Simulation summary

BaPt2Sn2 (space group P21/m) | Eliashberg theory (on r2SCAN's linear response, with PBEsol's spin-orbit correction) | electronic heat capacity coefficient calculated with r2SCAN, after any correction for spin-orbit interaction: 7.09 mJ/(mol K²) | r2SCAN superconducting critical temperature from the anisotropic Eliashberg equations with any spin–orbit coupling (SOC) correction applied: 0.3 K | r2SCAN electron-phonon coupling constant λ including any spin-orbit correction: 0.43 | isotropic Eliashberg T$_{c}$ (r2SCAN, SOC-corrected where applicable): 0.2 K | intrinsic London penetration depth from r²SCAN, with any correction for spin-orbit coupling: 67 nm | clean-limit coherence length (r2SCAN, with any SOC correction): 2096 nm
CaCe(PO$_{4}$)$_{2}$ (space group I$\bar{4}$m2) | r2SCAN+rVV10 | E$_{f}$: -3.12 eV per atom
Li4Ca3Si2N6 (space group C2/m) | HSE06 | a-axis lattice thermal conductivity at room temperature (BTE, HSE06): 4.56 W/mK | κ$_{ph}$,b (300 K, HSE06 BTE): 3.82 W/mK | κ$_{L}$,c (300 K, BTE, HSE06): 4.57 W/mK | HSE06 BTE mean free path Λ$_{50}$ at 50% thermal conductivity accumulation at room temperature: 12.1 nm | orientation-averaged phonon thermal conductivity at room temperature excluding phonon-isotope scattering (BTE with the HSE06 hybrid functional): 4.39 W/mK | 4ph share of the total scattering rate of heat-carrying phonons at room temperature (HSE06 phonon BTE): 9.9 %
α-gallium sesquioxide | r2SCAN with independent particles and HSE06's gap, at long wavelengths | long-wavelength birefringence in the independent-particle approximation: 0.027 | independent-particle refractive index in the long-wavelength limit: 1.92; vs experiment: Ga2O3 (R-3c): refractive index = 2.01 (film, 269 nm, at 633 nm, spectroscopic ellipsometry)
Ti$_{2}$NbSb (space group P4/mmm) | r²SCAN | compression modulus: 136 GPa
Hf$_{3}$N (space group P6$_{3}$22) | Ziman's formula (on r2SCAN's electron-phonon coupling, with PBEsol's spin-orbit correction) | phonon-limited TCR at room temperature (r2SCAN, including any SOC correction): 0.366 % per K
MoAlSi (space group P3$_{2}$12), (2$\bar{1}$$\bar{1}$2) surface plane | r²SCAN | surface energy σ: 2.35 J/m^2
La$_{2}$Pt$_{8}$As (space group Amm2) | r²SCAN | net spin moment: 0.00 μB/atom
ErNiRh$_{2}$B (space group P4/mmm), (101) surface plane, ISPIN = 1 | r²SCAN | vacuum work function: 3.90 eV
ErOBr (space group P4/nmm) | HSE06+D3 | density ρ: 7.73 g cm⁻³ | energy relative to the most stable decomposition products: -99 meV per atom
Mn3Co4Si (space group I4/mmm) | r2SCAN+DMFT at 600 K with a fixed double counting, paramagnetic, with an assumed rate for phonons | electrical resistivity at 600 K from dynamical mean-field theory: 172 μΩ-cm | thermopower at 600 K from DMFT: 10.9 μV K⁻¹
B20 RuGe (space group P2$_{1}$3), (221) surface plane | r2SCAN+rVV10 (remark: may be polar) | surface energy σ: 2.23 J/m^2
Hf$_{2}$Te$_{3}$ (space group R$\bar{3}$) | r2SCAN, with independent particles | film k at 365 nm: 1.56 | film n at 365 nm: 2.80
SrMn2P2 (space group I4/mmm), temperature: 300 | Boltzmann equation in the hybrid HSE06 | HSE06-BTE average phonon linewidth normalized by frequency at room temperature: 1.76 % | wave-like tunneling fraction of κ$_{L}$ at room temperature from the Boltzmann transport equation with HSE06: 3.32 %
LuMoO4 (space group C2/c) | HSE06 | HSE06 BTE mean free path Λ$_{50}$ at 50% thermal conductivity accumulation at room temperature: 32.2 nm | 4ph share of the total scattering rate of heat-carrying phonons at room temperature (HSE06 phonon BTE): 5.0 %
VCo$_{2}$Ni (space group R$\bar{3}$m) | r²SCAN | spin polarization of the current (negative for minority spin): -10 % | smallest principal plasma frequency: 2.59 eV | largest principal value of the plasma frequency tensor: 2.66 eV | resistivity–mean free path product: 19.1 10⁻¹⁶ Ω m² | resistivity × electron MFP, best axis: 18.4 10⁻¹⁶ Ω m² | ρ × λ (worst-case axis): 19.5 10⁻¹⁶ Ω m²
Zn$_{3}$Sn$_{2}$O$_{7}$ (space group Cmc2$_{1}$) | r²SCAN | compression modulus: 184 GPa
SiTeS (space group P$\bar{1}$) | HSE06 | V/N: 37.2 Å³/atom
Hf$_{2}$ZrC$_{3}$ (space group P$\bar{3}$m1) | r²SCAN | net spin moment: 0.00 μB/atom
Sc2TiO5 (space group Cmc21) | G0W0@r2SCAN, before the exciton | one-shot GW bandgap before subtracting the exciton binding energy: 5.52 eV
Na$_{2}$Ca$_{2}$TeO$_{6}$ (space group C2/m) | r²SCAN | ε$_{∞}$ (r2SCAN): 2.87
K$_{2}$SrMgSb$_{2}$ (space group Pmc2$_{1}$) | strained cells' stresses (r2SCAN+rVV10) | AMSET input longitudinal modulus: 48 GPa
GdRuGa$_{3}$ (space group Pm$\bar{3}$m) | r2SCAN+rVV10 | shear modulus G: 68 GPa | modulus of elasticity: 173 GPa
weberite-type calcium pyroantimonate | r2SCAN+rVV10 | V/N: 12.6 Å³/atom; vs experiment: Ca2Sb2O7 (Fd-3m): volume = 12.27 Å³/atom (diffraction)
Hf$_{2}$S$_{3}$ (space group C2/m) | G0W0@r2SCAN | Fermi-level band narrowing in r2SCAN-based single-shot GW: -1 % | occupied band width W$_{occ}$ (G0W0 starting from r²SCAN): 1.86 eV | quasiparticle renormalization factor Z at E$_{F}$ from G₀W₀ on top of r²SCAN: 0.695
Cu$_{2}$ZnSiTe$_{2}$S$_{2}$ (space group C2) | r²SCAN | shear modulus G: 32 GPa | modulus of elasticity: 83 GPa
Hf2TiN (space group Immm), (010) surface | r²SCAN | surface energy σ: 2.02 J/m^2
CaAs$_{2}$P (space group P$\bar{1}$) | HSE06 | E$_{f}$: -0.64 eV per atom
Nb4Re2N (space group Fd-3m) | r2SCAN, from the Fermi surface | average unscreened plasma frequency: 2.59 eV
Hg$_{2}$Ge$_{2}$Sb$_{3}$P (space group C2) | r2SCAN+rVV10 | density ρ: 6.86 g cm⁻³ | energy relative to the most stable decomposition products: 96 meV per atom | cohesive energy per atom: 2.60 eV per atom | density of states at the Fermi level: 0.01 per eV per atom
La$_{3}$BiTe$_{2}$ (space group Cmmm) | r²SCAN | E$_{f}$: -1.68 eV per atom
HgCd$_{3}$Te$_{4}$ (space group P$\bar{4}$3m) | r2SCAN's bands fitted to HSE06's (with spin-orbit coupling) | input bandgap (HSE06+SOC): 0.82 eV